DFT results

Task: estimate the DFT (LDA) result for SrTaNb2O6 [No. 38] (-2% equibiaxial strain in (100)) (remark: doubtful).
Answer: elastic strain energy 11.97 meV atom⁻¹

Task: estimate the MACE-MPA-0 (machine-learned potential) result for FeCoNi2 [No. 25] (-2.4% equibiaxial strain in (100)).
Answer: elastic strain energy 11.26 meV atom⁻¹ and half-trace of the in-plane stress tensor (compression negative) -7.208 GPa

Task: estimate the vdW-DF-cx result for Mg2CdZn3O6 [No. 8] (-1.5% [001] uniaxial strain).
Answer: hole eff. mass (directional harmonic avg.) 0.743 m_e, elastic strain energy 0.831 meV atom⁻¹ and uniaxial stress (tension positive) -1.325 GPa

Experiment gives GaSb (F-43m) a formation enthalpy of -45.91 kJ/mol (298 K, tin solution calorimetry).
Q: What does DFT-PBE give for GaSb [No. 71]?
A: The formation energy is 0.03 eV per atom.

Q: What does PET-OMAD-S (machine-learned potential) give for In4Ga3Sb7 [R3m] (R3m order with 29% unlike pairs)?
A: The formation energy is -0.08 eV per atom.

Measurements on unstrained CuI (sphalerite, F-43m) find a band gap of 2.95 eV (298 K, direct).
Q: What does DFT (LDA) give for wurtzite CuI (+2% [0001] uniaxial strain)?
A: The computed smallest direct gap is 1.528 eV.

Task: estimate the Stillinger-Weber (force field) result for CdHg3STe3 [Pmm2] (+2.25% uniaxial strain along [100]) (remark: without LO-TO splitting).
Answer: top zone-centre optical mode 323 1/cm

When NbP (I41md) is measured, the C11 is 350 GPa (tetragonal non-centrosymmetric, single crystal, 77 K, ultrasound pulse-echo) and the C33 is 280 GPa (tetragonal, 1.8 K, ultrasound pulse-echo with density).
Task: estimate the DFT-PBE result for NbP [No. 109].
Answer: Voigt–Reuss–Hill shear modulus 106.6 GPa, VRH Young's modulus 268.9 GPa, second-order elastic constant C11 322.5 GPa, second-order elastic constant C12 148.7 GPa, second-order elastic constant C13 124.5 GPa and second-order elastic constant C33 266.2 GPa

Task: estimate the DFT-HSE06 result for Y2CdP2Br2 [No. 160] (+1.5% equibiaxial strain in (0001)).
Answer: computed smallest direct gap 1.284 eV

Q: What does DFT-PBEsol give for PtPdSe2S2 [No. 14] (+1.6% (001) biaxial strain, out-of-plane dimension fixed) (remark: doubtful: the k-points may have missed a band edge, or a crossing of bands)?
A: The conduction-band effective mass is 0.83 m_e.

Task: estimate the GW (G₀W₀@PBE) result for ScBN2 [No. 156].
Answer: computed smallest direct gap 2.978 eV

Task: estimate the DFT-PBEsol result for Sc2InGaO6 [No. 146].
Answer: Voigt–Reuss–Hill shear modulus 76.44 GPa, VRH Young's modulus 201.5 GPa, second-order elastic constant C11 315.4 GPa, second-order elastic constant C12 156.7 GPa and second-order elastic constant C13 121.0 GPa

Task: estimate the SevenNet-0 (machine-learned potential) result for CdZn2Ga2O6 [No. 160].
Answer: formation energy -1.52 eV per atom

Task: estimate the DFT-PBEsol result for Ge5C3 [No. 215].
Answer: softest optical mode frequency at q = 0 (negative if unstable) 133.8 1/cm

Task: estimate the DFT-PBEsol result for Mo3SnS8 [Pmm2] (remark: doubtful: it includes the strain energy of another functional's geometry).
Answer: formation energy -0.63 eV per atom

Task: estimate the PET-OMAD-S (machine-learned potential) result for In3GaPSb3 [Pmm2].
Answer: formation energy -0.09 eV per atom

Task: estimate the DFT (LDA) result for Ga2AlN3 [No. 186] (remark: doubtful: it includes the strain energy of another functional's geometry).
Answer: energy relative to the P3m1 ordering with 17% unlike pairs 0.023 meV atom⁻¹

Q: What does PW91 give for Tl2InSbS4 [No. 111]?
A: The computed band gap Eg is 0.95 eV.

In experiments on Ge3N4 (Fd-3m), the refractive index is 2.4 (Brillouin scattering combined with laser ultrasonics).
Task: estimate the DFT-PBE result for phenacite-type Ge3N4.
Answer: softest optical mode frequency at q = 0 (negative if unstable) 105.2 1/cm, average ε∞ 5.260 and long-wavelength index of refraction (isotropic average) 2.293

Task: estimate the PBE+D3(BJ) result for Ti2SSe3 [No. 156].
Answer: crystal density 5.084 g/cc, mean nearest-neighbor separation 2.496 angstrom, unit cell dimension a 3.446 angstrom, length of lattice vector c 11.59 angstrom and ⟨dNN⟩ (Ti site, 6-fold coordination) 2.509 angstrom

Task: estimate the WC result for Ga4AlP5 [Cm].
Answer: hole eff. mass (directional harmonic avg.) 0.223 m_e

Q: What does PBEsol+D3(BJ) give for Zn2SnGeO6 [No. 146] (+3% [0001] uniaxial strain) (remark: doubtful)?
A: The hole eff. mass (directional harmonic avg.) is 2.191 m_e.

Q: What does SevenNet-0 (machine-learned potential) give for Ag2AuSn [No. 225] (remark: without LO-TO splitting)?
A: The top zone-centre optical mode is 99 1/cm.

Q: What does DFT-PBE give for BaNCOCl [No. 11]?
A: The compression modulus is 29 GPa.

When unstrained MgFe2O4 (spinel, Fd-3m) is measured, the saturation moment per atom is 0.157 μB (extrapolated to 0 K).
Q: What does DFT-HSE06 give for MgFe2O4 [I41/amd] (-1.6% uniaxial strain along [100])?
A: The net magnetic moment μ is 0.00 μ_B/atom.

Q: What does RPBE give for KCuTiN2 [No. 115]?
A: The conduction-band effective mass is 0.91 m_e.

Task: estimate the DFT-PBE result for TiTaNbN3 [No. 12].
Answer: volume 10.4 Å³ per atom

Q: What does DFT-PBE give for ZrTiNbN3 [Imm2] (+0.8% biaxial strain in the (001) plane)?
A: The volume is 11.0 Å³ per atom.

Q: What does rev-vdW-DF2 give for CdPb2CuO4 [No. 99] (at 1 GPa)?
A: The volume is 16.6 Å³ per atom.

Q: What does SevenNet-l3i5 (machine-learned potential) give for Cu6PdSn [No. 123]?
A: The volume is 13.6 Å³ per atom.

Task: estimate the PET-OMAD-S (machine-learned potential) result for Sc3GaN4 [No. 221].
Answer: compression modulus 195 GPa

Task: estimate the DFT-PBEsol result for ZrTi3Mo4Si8 [No. 5].
Answer: unit cell dimension a 5.912 angstrom, unit-cell parameter b 10.25 angstrom, length of lattice vector c 8.434 angstrom, crystal density 5.851 g/cc, mean nearest-neighbor separation 2.563 angstrom and β angle of the conventional unit cell 110.5 deg